Formula, Symmetry, Case, Method, Remark, Calculated lowest direct bandgap [eV], observed
SnGeN2, Ima2, -, HSE06@PBE, -, 2.174, -
GeSi2, P3m1, -, HSE06@PBE, -, 1.856, -
β-Ge3N4, P63/m, "(0001) surface, 7.8 Å film", PBEsol+D3(BJ), -, 0.633, -
Al2CS, R3m, "(11-20) surface, 6.9 Å film", HSEsol, -, 1.932, -
sodalite-type magnesium oxide, -, "(001) surface plane, 3.8 Å film", HSEsol, -, 0.732, "bulk MgO (rocksalt, Fm-3m): band gap 7.77 eV (300 K)"
Mg2Cd2HgTeSe4, C2, "(100) surface, 4.8 Å film", r2SCAN meta-GGA, -, 1.649, -
aluminum nitride, -, -, HSE06@PBE, -, 5.376, "band gap 6.2 eV (2H, 300 K)"
HfZrS6, Pm, "2D slab, 1 layer", PW91, -, 1.129, -
BiCuSeO, P4/nmm, "(100) surface plane, 7.7 Å film", HSE06 hybrid DFT, -, 1.309, -
WSeTe, P63mc, "sheet, 1 layer", HSE03, "doubtful: the step to a band edge, which was taken from another method's bands, may not hold here", 1.664, -
silicon, -, "(110) surface plane, 3.9 Å film, hydrogen-capped", DFT (PBE), -, 2.146, "bulk Si (diamond, Fd-3m): smallest direct gap 3.4 eV (approximate)"
wurtzite boron nitride, -, "(11-20) surface plane, 5.1 Å film", DFT-LDA, -, 3.808, "BN (hexagonal (h-BN), P63/mmc): smallest direct gap 6.45 eV (film, doped, 300 K, photocurrent excitation spectroscopy)"
zircon-type LuPO4, I41/amd, "(110) surface, 9.6 Å film", DFT (PBEsol), -, 4.702, bulk LuPO4 (I41/amd): optical gap 8.6 eV (host exciton creation energy)
Ga2Ge2O7, C2/c, "(001) surface plane, 9.3 Å film", HSE06@PBE, -, 4.503, -
SrBiO2Cl, Cmcm, "(100) surface plane, 5.7 Å film", r2SCAN meta-GGA, -, 2.859, bulk SrBiO2Cl (Cmcm): band gap 3.5 eV (powder)
GaAl2P3, P3m1, -, PBE0@PBE, -, 3.637, -
cristobalite-type germanium dioxide, P41212, "(001) surface plane, 10.8 Å film", HSE06@PBE, -, 4.068, "bulk GeO2 (rutile, P42/mnm): band gap 4.68 eV (10 K, optical absorption)"
InGaSb2, P3m1, "(11-20) surface plane, 6.8 Å film", DFT (PBEsol), -, 0.954, "bulk Ga0.5In0.5Sb (alloy, F-43m): band gap 0.34 eV"
Sc4InN5, I4/mmm, -, HSE03, -, 1.058, -
MgSnO2, P21/m, "(010) surface, 3.5 Å film", HSE06+D3(BJ), -, 2.767, -
Mo2SSe3, Cm, "2D slab, 1 layer", HSE06@PBE, -, 2.073, -
NaLiSb2Se4, Cm, "(010) surface plane, 11.5 Å film", SCAN, -, 0.483, -
AgCu2Cl3, I-4m2, "(100) surface plane, 7.5 Å film", HSE06 hybrid DFT, -, 2.304, -
In2GaPAs2, P3m1, -, HSE06 hybrid DFT, -, 0.714, -
Zn2SSe, R3m, "(11-20) surface, 5.9 Å film", revPBE+D3(BJ), -, 2.244, -
KO3Br, R3m, "(11-20) surface plane, 14.8 Å film", HSE06 hybrid DFT, -, 5.471, -
low cristobalite (silica), -, "(001) surface plane, 8.8 Å film", PBE0@PBE, -, 6.297, "bulk SiO2 (P42/mnm): optical gap 8.75 eV (single crystal, 290 K, optical absorption threshold)"
rocksalt lead telluride, -, "(001) surface plane, 16.1 Å film", HSE06@PBE, -, 1.100, "bulk PbTe (rocksalt, Fm-3m): smallest direct gap 0.32 eV (300 K, direct)"
antimony tribromide, C2/m, -, PBE+D3(BJ), -, 2.183, -
BaSeS, Cc, "(010) surface plane, 9.9 Å film", PBE0@PBE, -, 2.952, -
HZO, P21, "(100) surface plane, 15.3 Å film", HSE06@PBE, -, 5.368, -
ferroelectric LiTaO3, R3c, "(11-20) surface, 7.8 Å film", DFT (PBE), -, 3.099, bulk LiTaO3 (R3c): smallest direct gap 4.9 eV (298 K)